Q: What does HSE06@PBE give for a (10-10) slab of HgTe (space group P3221) (t_film = 15.1 Å)?
A: The computed direct band gap is 1.381 eV.
When bulk HgTe (zincblende, F-43m) is measured, the band gap is 0.0 eV (298 K, zero-gap, direct).

Task: estimate the DFT-LDA result for a 2D form of CdPb3O4 (space group P4mm) (2L).
Answer: computed direct band gap 1.529 eV

Task: estimate the HSE06 hybrid DFT result for a (11-20) slab of ordered Mg0.25Cd0.5Zn0.25S (space group P3m1) (t_film = 10.0 Å).
Answer: computed direct band gap 3.204 eV

Q: What does DFT-LDA give for ordered Sn0.375Ge0.625S0.5Se0.5 (space group Pm)?
A: The computed direct band gap is 1.009 eV.

Q: What does DFT (PBE) give for a (11-20) slab of NaInF4 (space group R-3m) (t_film = 3.9 Å)?
A: The computed direct band gap is 4.907 eV.

Q: What does DFT (PBE) give for a (100) slab of rutile TiO2 (space group P42/mnm) (t_film = 9.2 Å)?
A: The computed direct band gap is 2.417 eV.
Measurements on bulk TiO2 (rutile, P42/mnm) find a smallest direct gap of 3.2 eV.

Task: estimate the DFT (PBE) result for a (010) slab of ordered Sc0.5Al0.5N (space group C2/m) (t_film = 4.5 Å).
Answer: computed direct band gap 0.458 eV

Q: What does HSE06@PBE give for a (10-10) slab of ordered Si0.5Sn0.5 (space group P63mc) (3.7-Å-thick slab passivated with hydrogen)?
A: The computed direct band gap is 2.083 eV.

Task: estimate the DFT-LDA result for a 2D form of Ge2Al2S5 (space group P-3m1) (1L) (remark: doubtful: the gap is so narrow that the bands may be crossed or inverted).
Answer: computed direct band gap 1.100 eV

Q: What does HSEsol give for TiSiO4 (space group Cmmm)?
A: The computed direct band gap is 2.593 eV.

Task: estimate the HSE06@PBE result for a (111) slab of vacancy-ordered double perovskite Cs2SnBr6 (t_film = 6.2 Å).
Answer: computed direct band gap 2.892 eV

Task: estimate the TPSS result for a (010) slab of ordered Mg0.25Zn0.75S0.75Se0.25 (space group Cm) (t_film = 7.8 Å).
Answer: computed direct band gap 2.915 eV

Task: estimate the DFT-LDA result for a (11-20) slab of Zr2IrAuSn2 (space group R3m) (t_film = 4.5 Å).
Answer: computed direct band gap 0.226 eV

Task: estimate the LAK result for a (100) slab of AlB2N3 (space group Imm2) (t_film = 6.8 Å).
Answer: computed direct band gap 3.001 eV

Task: estimate the HSE06@PBE result for W2S3Te (space group Pmn21).
Answer: computed direct band gap 1.621 eV

Q: What does HSE06 hybrid DFT give for a (11-20) slab of Be3ZnS2Se2 (space group R3m) (t_film = 7.2 Å)?
A: The computed direct band gap is 3.965 eV.

Q: What does PBE0@PBE give for a (010) slab of Ga2AlP2As (space group Cm) (t_film = 7.8 Å)?
A: The computed direct band gap is 2.765 eV.

Q: What does DFT (PBE) give for α-quartz SiO2?
A: The computed direct band gap is 6.156 eV.
Experiment gives SiO2 (P42/mnm) an optical gap of 8.75 eV (single crystal, 290 K, optical absorption threshold).

Task: estimate the HSEsol result for a (110) slab of rock salt BaTe (space group Fm-3m) (t_film = 4.9 Å).
Answer: computed direct band gap 3.145 eV

Q: What does PBE0@PBE give for orthorhombic GeS (space group Pnma)?
A: The computed direct band gap is 2.494 eV.
Experiment gives GeS (Pnma) a smallest direct gap of 1.7 eV (single crystal, 20 K, photoreflectance).

Q: What does PBE0@PBE give for a 2D form of HfS3 (space group P21/m) (1L)?
A: The computed direct band gap is 2.756 eV.
Experimentally, HfS3 (monoclinic ZrSe3-type, P21/m) has a smallest direct gap of 2.3 eV (nanostructure, UV-vis-NIR absorption).

Task: estimate the HSE06 hybrid DFT result for a (001) slab of rock salt PbTe (space group Fm-3m) (t_film = 12.9 Å).
Answer: computed direct band gap 1.508 eV
In the lab, bulk PbTe (rocksalt, Fm-3m) shows a smallest direct gap of 0.32 eV (300 K, direct).

Q: What does DFT-LDA give for a sheet of Pb3SnO4 (space group Pm) (1 layer)?
A: The computed direct band gap is 2.320 eV.

Task: estimate the r2SCAN meta-GGA result for a (11-20) slab of CuPt-ordered InP0.5As0.5 (t_film = 4.2 Å).
Answer: computed direct band gap 2.058 eV